Computed values

Task: estimate the hybrid DFT (HSE06) result for orthorhombic lead hafnium oxide (space group Pbam).
Answer: calculated direct gap Eg^dir 3.82 eV
As measured, it has a band gap of 3.4 eV (perovskite, optical measurement).

Task: estimate the Boltzmann equation in PET-MAD, on a structure that the potential relaxed and DFT didn't result for NiO2 (space group Fd-3m) (temperature: 300, grain: 50).
Answer: directionally averaged lattice contribution to the thermal conductivity at room temperature (MLFF + BTE) 97.73 W m⁻¹ K⁻¹, lattice contribution to the thermal conductivity at room temperature, maximum over all directions (Boltzmann transport, machine-learnt potential) 97.73 W m⁻¹ K⁻¹, smallest principal value of the MLIP-based BTE lattice thermal conductivity tensor at room temperature 97.73 W m⁻¹ K⁻¹, κph anisotropy ratio (max/min, 300 K, MLFF + BTE) 1.00, average lattice thermal conductivity without isotope scattering at room temperature from the Boltzmann transport equation with a machine-learned interatomic potential 108.52 W m⁻¹ K⁻¹ and mode-averaged relative phonon linewidth ⟨Γ/ω⟩ (MLFF + BTE, 300 K) 0.20 %

Task: estimate the the Boltzmann equation for a metal (on r²SCAN's electron-phonon coupling, with PBEsol's spin-orbit correction) result for Lu2ZrN3 (space group I4/mmm) (spin-orbit: if heavy).
Answer: intrinsic (phonon-limited) resistivity ρe-ph at room temperature (r²SCAN plus SOC correction, if any) 14.79 micro-ohm cm, smallest principal value of the phonon-limited resistivity tensor at room temperature 14.01 micro-ohm cm, electrical resistivity anisotropy ratio (max/min) 1.09, electron mean free path λ at room temperature (r2SCAN, with any SOC correction) 11.1 nm, Drude momentum relaxation time of electrons at room temperature in r2SCAN, with any spin-orbit coupling correction included 10.9 fs and line resistivity at 8 nm linewidth and 300 K (square cross-section, r2SCAN with any spin-orbit coupling correction) 27.3 micro-ohm cm

Q: What does DD-RSH-CAM with spin-orbit coupling give for Mg5Ga6O14 (space group P-1)?
A: The calculated bandgap energy is 6.35 eV.

Q: What does r²SCAN's bands fitted to HSE06's (with spin-orbit coupling) give for LiMoO2 (space group P-1) (temperature: 900, bands: hse06, carriers: holes, doping: 19)?
A: The band gap used in the calculation (HSE06 with spin-orbit coupling) is 1.79 eV.

Q: What does DFT (r2SCAN) give for Ba2Pd3O8 (space group R-3m)?
A: The G is 32 GPa and the E is 88 GPa.

Task: estimate the DFT (r2SCAN) result for NiGa4Al5 (space group P4/mmm).
Answer: mean atomic volume 15.5 Å^3/atom

Task: estimate the an optimally tuned hybrid (PBE-based, with a spin-orbit correction) result for Be5Te4S (space group I-4).
Answer: calculated smallest vertical gap minus fundamental gap at the optimally tuned hybrid level 0.59 eV

Q: What does hybrid DFT (HSE06) give for ScMo(BO3)2 (space group R-3)?
A: The heat of formation is -2.63 eV per atom.

Q: What does DD-r²SCANH with spin-orbit coupling give for MoBSe3 (space group P-3m1)?
A: The calculated bandgap energy is 1.57 eV.

Q: What does DFT (r2SCAN) give for SrHf2N3 (space group Immm)?
A: The width of the transparency window above the lowest plasmon is 0.77 eV, the width of the spectral range with hyperbolic behavior is 0.00 eV, the chroma C* is 37, the L* is 34, the CIE a* is 27 and the CIELAB b* is -26.

Task: estimate the DFT (r2SCAN) result for Li3Be3As2P (space group Cmme).
Answer: magnetic moment per atom 0.00 μB per atom

Task: estimate the DFT (r2SCAN) result for Ba2YO4 (space group I4/mmm).
Answer: heat of formation -2.92 eV per atom

Task: estimate the the Boltzmann equation for a metal (r²SCAN, scaled by Ziman's formula, with PBEsol's spin-orbit correction) result for HgIn2Te2 (space group P21/m).
Answer: r2SCAN Ziman electron-phonon resistivity at 77 K, SOC-corrected where applicable 16.91 micro-ohm cm

Q: What does DFT (r2SCAN) give for V2Mn5Co2Ga3 (space group Immm)?
A: The heat of formation is -0.26 eV per atom.

Q: What does DFT (r2SCAN) give for CdGa4ON4 (space group Imm2) (no spin)?
A: The density is 6.31 g/cm³ and the E_coh is 4.14 eV per atom.

Q: What does DFT (r2SCAN) give for IrV2O6 (space group P42/mnm)?
A: The mean atomic volume is 10.0 Å^3/atom.

Task: estimate the r²SCAN+DMFT at 600 K with no U on the anions, paramagnetic, at long wavelengths result for chromic sulphate (Cr2(SO4)3) (space group R-3).
Answer: DMFT refractive index n in the long-wavelength limit 1.75

Task: estimate the DFT (r2SCAN) result for BaLa4O6 (space group C2/m).
Answer: heat of formation -3.27 eV per atom

Q: What does r²SCAN+rVV10 give for AlSi2C2N (space group P3m1)?
A: The heat of formation is -0.74 eV per atom.

Task: estimate the a learned potential, harmonic, on a structure that the potential relaxed and DFT didn't result for Ti3ZnN (space group Pm-3m).
Answer: wavenumber of the lowest-lying q = 0 optical phonon computed with an ML potential (negative for an unstable mode) 174 cm-1, highest Γ-point phonon frequency without LO-TO splitting (machine-learning potential) 687 cm-1, lowest cell-doubling zone-boundary phonon frequency (MLIP, imaginary modes shown as negative) -28 cm-1, largest imaginary phonon frequency from a machine-learning potential (given as negative, 0 if none) -28 cm-1 and phonon ω_max (MLIP) 687 cm-1

Task: estimate the r²SCAN+rVV10 result for the (0001) surface of Zr3SeS5 (space group P31m).
Answer: specific surface energy 0.15 J m⁻²

Task: estimate the DFT (r2SCAN) result for Ba2ScSbO6 (space group Fm-3m).
Answer: magnetic moment per atom 0.00 μB per atom

Task: estimate the r²SCAN+rVV10 result for the (101) surface of Sc2OSe2 (space group C2/m).
Answer: specific surface energy 0.60 J m⁻²